Simulation summary

Task: estimate the GGA-PBEsol result for CoNiPd in #156.
Answer: lattice constant a 2.591 Å, lattice constant c 6.194 Å, density 10.33 g/cm³, mean distance to the nearest neighbour 2.469 Å and shortest distance between two atoms 2.408 Å

Task: estimate the GGA-PBE result for Ge2SiSn in #115.
Answer: lattice constant a 4.166 Å and lattice constant c 5.928 Å

Task: estimate the GGA-PBEsol result for the point defect I_Se in Bi2O2Se (bismuth oxyselenide) in #139 (1 in 5).
Answer: lattice constant a 3.903 Å, lattice constant c 12.34 Å, mean distance from the doped site to its 20 nearest neighbours 3.590 Å and change in volume per atom 3.072 %

Task: estimate the LDA result for MoN3W2 in #187.
Answer: lattice constant a 2.839 Å and lattice constant c 8.535 Å

Task: estimate the PBE+D3(BJ) result for the point defect Bi_Mo in MoS3SeW in #156 (11.1% Bi).
Answer: lattice constant a 3.232 Å, lattice constant c 12.13 Å, mean distance from the doped site to its 6 nearest neighbours 2.653 Å and change in volume per atom 2.222 %

Task: estimate the r2SCAN+D3(BJ) result for SnF4 (tin tetrafluoride) in #139.
Answer: lattice constant a 4.069 Å
As measured, it has a = 4.048, c = 7.93 Å (SnF4 type).

Task: estimate the GGA-PBEsol result for a (010) film of SnSiO4 (about 9 Å thick ({100} on the underlying tetragonal axes)).
Answer: lattice constant a 5.274 Å, lattice constant b 5.286 Å, mean distance to the nearest neighbour 1.787 Å and height between the outermost atoms 8.745 Å

Task: estimate the GGA-PBE result for Fe substituting for Ni in NiO in I4/mmm (under +2.4% of biaxial strain in the (001) plane, 6.25% Fe) (remark: not the ground state).
Answer: lattice constant a 3.045 Å, lattice constant c 4.132 Å, mean distance from the doped site to its 6 nearest neighbours 2.122 Å and change in volume per atom 0.536 %

Q: What does r²SCAN give for the point defect Cd_Al (6-fold site) in Al2GaInSb4 in #16 (1 in 8)?
A: The lattice constant a is 3.198 Å, the lattice constant b is 7.855 Å, the lattice constant c is 7.872 Å, the mean distance from the doped site to its 6 nearest neighbours is 3.203 Å and the change in volume per atom is 0.637 %.

Q: What does GGA-PBEsol give for Be4Mg2NP3 in #8?
A: The lattice constant a is 13.13 Å, the lattice constant b is 3.507 Å, the lattice constant c is 5.986 Å, the density is 2.528 g/cm³, the mean distance to the nearest neighbour is 2.055 Å and the β of the conventional cell is 114.0 °.

Q: What does LDA give for AsBrCd2 in #160?
A: The lattice constant a is 4.394 Å and the lattice constant c is 20.88 Å.

Task: estimate the PBE+D3(BJ) result for AlCl6Ga in #5.
Answer: lattice constant a 5.995 Å, lattice constant b 10.38 Å, lattice constant c 6.184 Å, density 2.815 g/cm³, mean distance to the nearest neighbour 2.338 Å and β of the conventional cell 108.4 °

Q: What does r²SCAN give for SrPd2Ge2 in I4/mmm?
A: The lattice constant a is 4.402 Å and the lattice constant c is 10.28 Å.
When it is measured, a = 4.42, c = 10.104 Å (ThCr2Si2 type, X-ray powder diffraction).

Q: What does GGA-PBEsol give for MgPtZn in Imma?
A: The lattice constant a is 4.946 Å, the lattice constant b is 5.481 Å, the lattice constant c is 7.047 Å, the density is 9.902 g/cm³, the mean distance to the nearest neighbour is 2.648 Å and the mean distance from Mg to its 16 nearest neighbours is 3.048 Å.

Q: What does GGA-PBE give for Al2C3Ga2 in #166?
A: The lattice constant a is 3.366 Å, the lattice constant c is 26.18 Å, the density is 4.452 g/cm³, the mean distance to the nearest neighbour is 1.991 Å and the shortest distance between two atoms is 1.950 Å.

Task: estimate the GGA-PBEsol result for Ge2O8SiSn in #1.
Answer: lattice constant a 5.173 Å, lattice constant b 5.216 Å and lattice constant c 8.751 Å

Q: What does GGA-PBE give for Y2Tl5In in I4/mmm?
A: The lattice constant a is 6.764 Å and the lattice constant c is 9.429 Å.

Q: What does PBE+D3(BJ) give for the point defect Sn_Ti in β-titanium(III) bromide (1 in 6)?
A: The lattice constant a is 6.617 Å, the lattice constant c is 6.302 Å, the mean distance from the doped site to its 6 nearest neighbours is 2.902 Å and the change in volume per atom is 9.077 %.

Task: estimate the GGA-PBEsol result for the point defect Mg_Al in B3 aluminium phosphide (1 in 16).
Answer: lattice constant a 5.487 Å, mean distance from the doped site to its 4 nearest neighbours 2.491 Å and change in volume per atom 1.019 %

Task: estimate the GGA-PBEsol result for Li substituting for Cu in HgBa2CuO4 in P4/mmm (1 in 4).
Answer: lattice constant a 3.875 Å, lattice constant c 9.574 Å, mean distance from the doped site to its 4 nearest neighbours 2.020 Å and change in volume per atom -0.334 %

Q: What does GGA-PBE give for the point defect Hg_Na in HNaO4Te in #14 (1 in 4)?
A: The lattice constant a is 5.616 Å, the lattice constant b is 8.397 Å, the lattice constant c is 9.453 Å, the mean distance from the doped site to its 6 nearest neighbours is 2.463 Å and the change in volume per atom is 0.865 %.

Q: What does GGA-PBEsol give for ClCu2N2Sc in #187?
A: The lattice constant a is 3.173 Å and the lattice constant c is 8.642 Å.

Task: estimate the GGA-PBE result for the point defect Bi_Sn in PbSeSnTe in #160 (1 in 7).
Answer: lattice constant a 4.468 Å, lattice constant c 22.20 Å and mean distance from the doped site to its 6 nearest neighbours 3.103 Å

Q: What does GGA-PBEsol give for AlInPt in #119 (under +3.6% of biaxial strain in the (001) plane)?
A: The lattice constant a is 4.510 Å and the lattice constant c is 5.903 Å.

Q: What does GGA-PBEsol give for Be substituting for B in ScBS3 in I-4m2 (1 in 5)?
A: The lattice constant a is 3.424 Å, the lattice constant c is 14.71 Å, the mean distance from the doped site to its 4 nearest neighbours is 2.203 Å and the change in volume per atom is 1.777 %.

Task: estimate the GGA-PBE result for Al2C3Ta5 in #166.
Answer: lattice constant a 3.100 Å and lattice constant c 49.87 Å

Task: estimate the GGA-PBEsol result for epsilon-titanium(II) oxide.
Answer: lattice constant a 4.956 Å, lattice constant c 2.838 Å, density 5.269 g/cm³, mean distance to the nearest neighbour 1.998 Å and shortest distance between two atoms 1.957 Å
When TiO (P-62m) is measured, a = 4.994, c = 2.877 Å (single crystal, X-ray diffraction). When TiO (fcc, Fm-3m) is measured, the density is 4.95 g/cm³.

Q: What does r²SCAN give for the point defect N_O in tetragonal rutile stannic oxide (1 in 32)?
A: The lattice constant a is 4.769 Å, the lattice constant c is 3.204 Å, the mean distance from the doped site to its 3 nearest neighbours is 2.109 Å and the change in volume per atom is 0.516 %.

Q: What does GGA-PBEsol give for ZrPtSi2 in Pmn21?
A: The lattice constant a is 4.070 Å, the lattice constant b is 5.753 Å, the lattice constant c is 5.292 Å, the density is 9.177 g/cm³, the mean distance to the nearest neighbour is 2.575 Å and the shortest distance between two atoms is 2.511 Å.

Task: estimate the r²SCAN result for the point defect Ga_Al (next to 6 Al and 6 V) in Al2C2TiV3 in #156 (1 in 8).
Answer: lattice constant a 2.921 Å, lattice constant c 13.27 Å, mean distance from the doped site to its 12 nearest neighbours 2.821 Å and change in volume per atom -0.065 %

Q: What does GGA-PBEsol give for YScN2 in P4/mmm?
A: The lattice constant a is 3.314 Å, the lattice constant c is 4.672 Å, the density is 5.240 g/cm³, the mean distance to the nearest neighbour is 2.336 Å and the shortest distance between two atoms is 2.336 Å.

Task: estimate the r²SCAN result for the point defect La_Zr in HfZrO4 (hafnium zirconate) in #7 (1 in 4).
Answer: lattice constant a 5.221 Å, lattice constant b 5.248 Å, lattice constant c 5.447 Å, mean distance from the doped site to its 7 nearest neighbours 2.417 Å and change in volume per atom 6.025 %